First-principles data

| crystal | symmetry | case | method | remark | calculated smallest direct gap [eV] | experiment |
|---|---|---|---|---|---|---|
| AlB3N3P | #44 | at 6 GPa | optB88-vdW | - | 2.085 | - |
| MgZnO2 | #156 | - | mBJ | - | 3.320 | MgZnO2 (alloy, P63mc): band gap 4.5 eV (film) |
| WMo2S6 | #8 | - | optB88-vdW | - | 1.331 | - |
| HfO2 | P6422 | - | HSE06@PBE | - | 6.084 | HfO2 (monoclinic, P21/c): smallest direct gap 5.61 eV (powder, 300 K, diffuse reflectance) |
| GeSi3 | C2/m | at 2 GPa | HSEsol | - | 1.384 | - |
| FeSi-type RuGe | - | -1% biaxial strain in the (111) plane | PBEsol | doubtful: the gap is so narrow that the bands may be crossed or inverted | 0.236 | unstrained RuGe (B20 cubic, P213): band gap 0.15 eV (ceramic, electrical resistivity) |
| cubic strontium titanate | - | +3% biaxial strain in the (001) plane, other dimensions held | GW (G₀W₀@PBE) | - | 3.471 | unstrained SrTiO3 (perovskite, Pm-3m): smallest direct gap 3.75 eV (ellipsometry) |
| BN | P63/mmc | +1% biaxial strain in the (0001) plane | vdW-DF-cx | - | 3.383 | BN (hexagonal (layered), P63/mmc): smallest direct gap 6.42 eV (film, 300 K, photocurrent excitation spectroscopy) |